Calculated properties

NbO₅Ta [Pm] | GGA-PBEsol | computed minimum direct band gap: 2.381 eV
HfN₄Si₂ [R3m] | HSE06 hybrid DFT | computed minimum direct band gap: 3.515 eV
NiPS₃ [C2/m], (001) plane strained biaxially by +1.5% | rVV10 | computed minimum direct band gap: 0.864 eV [experiment: unstrained NiPS3 (monoclinic layered, C2/m): band gap 1.8 eV (single crystal, spectroscopic ellipsometry)]
cubic SrTiO3 [Pm-3m], +0.75% uniaxial strain along [111] | GGA-PBE | computed minimum direct band gap: 2.202 eV [experiment: unstrained SrTiO3 (cubic perovskite, Pm-3m): smallest direct gap 3.75 eV (Γ-Γ)]
Br₆K₂Sn [P4/mnc] | HSE06@PBE | computed minimum direct band gap: 2.639 eV
Cu₂O₄S, sheet | BLYP | computed minimum direct band gap: 2.407 eV
LiNaSb₂Se₄ [Pmm2] | mBJ | computed minimum direct band gap: 0.506 eV
Ge₃Ru₄Si [R3] | LAK | computed minimum direct band gap: 0.386 eV
MgHgZnTe3 [Imm2], +1% uniaxial strain along [010] | GGA-PBEsol | computed minimum direct band gap: 0.729 eV
tetragonal P₂Zn₃, -0.8% strain applied along the [100] axis | PBEsol+D3 | computed minimum direct band gap: 0.372 eV [experiment: unstrained P2Zn3 (P42/nmc): band gap 1.5 eV]
Hf₃O₈Ti [C222] | DFT-LDA | computed minimum direct band gap: 2.964 eV
C₆GeSi₅ [P3m1] | GGA-PBEsol | computed minimum direct band gap: 2.999 eV
AlN [P6₃/mmc], relaxed from the NiAs structure type | GW (G₀W₀@PBE) | computed minimum direct band gap: 6.768 eV [experiment: AlN (F-43m): smallest direct gap 5.93 eV (film, spectroscopic ellipsometry)]
Ca2AlTaO6 [P4/mmm] | DFT-LDA | computed minimum direct band gap: 2.261 eV
1T-HfSe₂ [P-3m1] | GW (G₀W₀@LDA) | computed minimum direct band gap: 1.945 eV [experiment: smallest direct gap 2.02 eV (1T, reflectivity)]
H₂Mg₂O₅Si [Imm2], (001) plane strained biaxially by +1% | HSE06@PBE | computed minimum direct band gap: 6.463 eV
In₄N₇Y₃ [C2/m] | GGA-PBEsol | computed minimum direct band gap: 1.288 eV
O₂Ti [P3₂21], (0001) plane strained biaxially by +0.8% | GGA-PBEsol | computed minimum direct band gap: 3.458 eV [experiment: unstrained O2Ti (anatase, I41/amd): smallest direct gap 3.5 eV]
Al₂AsP [P3m1] | r2SCAN+rVV10 | computed minimum direct band gap: 2.552 eV
gamma-Ge₃N₄ [Fd-3m] | HSE06@PBE | computed minimum direct band gap: 3.093 eV
GeCSi2O8 [C2] | revPBE | computed minimum direct band gap: 4.296 eV
ZrSn2GeO8 [Cmm2] | HSE06@PBE | computed minimum direct band gap: 3.649 eV
Al₃As₂P [I-4m2], +2.4% strain applied along the [001] axis | GW (G₀W₀@PBE) | computed minimum direct band gap: 2.539 eV
STeZn₂ [P-4m2], -3% (001) biaxial strain, out-of-plane dimension fixed | GGA-PBE | computed minimum direct band gap: 0.956 eV